DFT results

| compound | symmetry | theory | volume [Å³ per atom] | experimental value |
|---|---|---|---|---|
| CuSO4 (copper sulfate) | P21/m | r2SCAN+rVV10 | 12 | CuSO4 (Pnma): volume 11.27 Å³/atom (100 K, diffraction) |